First-principles data

Within PBEsol, Sn₂Pb₂Se₂STe [Cm] (+2% (001) biaxial strain) is found to have an energy relative to the unstrained cell of 5.942 meV/atom and a mean in-plane stress, positive in tension of 1.624 GPa.
Within PBEsol, Cu₂Rh [I4/mmm] is found to have a density of states within about 0.2 eV of the Fermi level of 1.075 states/eV per atom, a mean Fermi velocity of 3.162 10⁵ m/s, a Drude plasma energy (mean over directions) of 5.894 eV, a Drude plasma energy (in the basal plane) of 6.588 eV, a Drude plasma energy (along c) of 4.176 eV and a resistivity times mean free path, ρλ (mean over directions) of 6.795 10⁻¹⁶ Ω m².
ZnMgSi₂Sb₃P [P1] (uniaxial strain ε = -1.6% along [001]) was studied in PET-MAD-S 1.6+D3(BJ) (machine-learned potential), where its volume equals 26 Å³/atom.
Within PBEsol, YSr₂S₃ [P3̄m1] (cell parameters taken from Ca₂YS₃) is found to have a resistivity from phonons at 300 K (in the basal plane) of 17.07 μΩ cm, a resistivity from phonons at 300 K (along c) of 63.03 μΩ cm, an electron-phonon coupling constant λ of 0.211 and an electrons' mean free path at 300 K of 12.37 nm.
Within PET-MAD-S 1.6 (machine-learned potential), VAu₃Se₄ [P4̄3m] (+1.5% (110) biaxial strain) is found to have a lowest optical phonon at the zone centre (negative if imaginary) of 19.76 cm⁻¹.
Within PET-OMat-S (machine-learned potential), PdCoMn₄Ti₆ [I4/mmm] (remark: without LO-TO splitting) is found to have a highest zone-center phonon frequency of 318 cm-1.
Within PBEsol, Ti₅Te [Cmmm] (under an applied pressure of 8 GPa) is found to have a volume of 16 Å³/atom.
Mg₅Ag [P6̄2m] was studied in rVV10, where its volume equals 21 Å³/atom.
Within PBEsol, In4GaAs2P3 [R3m] is found to have a volume of 25 Å³/atom.
AuCu2SbS4 [I-42m] (-2% uniaxial strain along [001]) was studied in PBEsol, where its calculated band gap equals 0.0 eV.
Within r²SCAN+rVV10, AuCrHf₂C [P4/mmm] (under an applied pressure of 4 GPa) is found to have a density of states within about 0.2 eV of the Fermi level of 0.552 states/eV per atom.
HfMgO₃ [R32] was studied in WC (remark: doubtful: it includes the strain energy of another functional's geometry), where its formation energy equals -3.1 eV/atom.
Within mBEEF, RuSrO₃ [I4/mcm] is found to have a density of states within about 0.2 eV of the Fermi level of 0.246 states/eV per atom, a spin polarisation near the Fermi level of -96.42 % and a largest spin moment on one atom of 1.405 μB. Experiment gives RuSrO3 (Pnma) an ordered moment of 1.4 μB (for Ru, at a low temperature, by neutron diffraction, on a powder).
Sn₂PtS₃Se₃ [P3m1] was studied in LDA (remark: doubtful: it includes the strain energy of another functional's geometry), where its formation energy equals -0.4 eV/atom.
GaPtLi [P6₃/mmc] (cell parameters taken from ZrPtGa) was studied in r²SCAN+SOC, where its density of states within about 0.2 eV of the Fermi level equals 0.341 states/eV per atom.
Pb2SeTe [P4/nmm] was studied in r2SCAN (remark: without LO-TO splitting), where its highest zone-center phonon frequency equals 122 cm-1.